DFT results

monoclinic C3 Ge5 [Cm] by HSE06 -> calculated band gap 0.00 eV
trigonal Cd3 Hg3 S2 Se4 [P-3m1] by HSE06 -> calculated band gap 0.00 eV
Hf4Au4InGa3 [P-43m], at 2 GPa by HSE06 -> calculated band gap 0.76 eV
cubic Er1 Mg2 [Fd-3m] by HSE06 -> calculated band gap 0.00 eV
orthorhombic Ce1 Ga6 Ir2 La1 [Amm2], (001) in-plane biaxial strain of +2% by HISS -> calculated band gap 0.00 eV
MgZn2S3 [Cmc21] by r2SCAN+D3(BJ) -> calculated band gap 3.25 eV
orthorhombic Ir5 Mo1 [Cmmm], P = 4 GPa by HSE12s -> calculated band gap 0.00 eV
cubic Laves phase NbCr2, (001) in-plane biaxial strain of +1.5% by r2SCAN -> calculated band gap 0.00 eV
rhombohedral O2 Pd1 [R-3m], constrained to the NiO2 lattice by DD-RSH-CAM -> calculated band gap 3.75 eV
tetragonal Ni1 Ti3 [P4/mmm], constrained to the Zr3Ni lattice by OFR2 -> calculated band gap 0.00 eV
InAlP2 [R3m], +3% biaxial strain in the (11-20) plane by GW (G₀W₀@HSE06) -> calculated band gap 1.91 eV; vs observed: In0.5Al0.5P (zincblende random alloy, F-43m): smallest direct gap 2.6 eV (film, low-temperature optical absorption)
Al2NP [P3m1], at 3 GPa by LDA -> calculated band gap 0.00 eV
orthorhombic Al2 Pt5 Zn1 [Cmmm] by HISS -> calculated band gap 0.00 eV
rhombohedral Al3 As5 B1 Ga1 [R3m], -2.25% biaxial strain parallel to (0001), zero out-of-plane strain by RS-DDH -> calculated band gap 0.94 eV
CdO [R3m], -1% uniaxial strain along [0001] by B3LYP+SOC -> calculated band gap 1.36 eV; vs observed: unstrained CdO (Fm-3m): optical gap 2.5 eV
monoclinic Al1 Ga1 In4 N6 [Pm] by DD-r2SCANH -> calculated band gap 1.45 eV
tetragonal Al1 Ga1 Hg1 Se4 [I-4] by r2SCAN -> calculated band gap 1.79 eV
trigonal C3 Hf1 Nb1 Ta1 [P3m1], +2.4% biaxial strain parallel to (11-20), zero out-of-plane strain by HSE06 -> calculated band gap 0.00 eV
monoclinic K1 La1 Rb1 S1 Te3 Y1 [Pm] by evGW@r2SCAN -> calculated band gap 3.04 eV
monoclinic Cd1 Hg1 Mg1 Te4 Zn1 [Cm] by GW (G₀W₀@r2SCAN) -> calculated band gap 1.54 eV
orthorhombic Ni3 S1 [Cmcm], (001) in-plane biaxial strain of +4.5% by PBEsol -> calculated band gap 0.00 eV
SrZrPd2 [P4/mmm], -0.5% biaxial strain in the (001) plane by rSCAN -> calculated band gap 0.00 eV
hexagonal N2 W1 [P-6m2], +2.4% biaxial strain parallel to (10-10), zero out-of-plane strain by N12-SX -> calculated band gap 1.51 eV
tetragonal Ba2 O6 Sb1 Tl1 [I4/m] by HSE06 -> calculated band gap 1.61 eV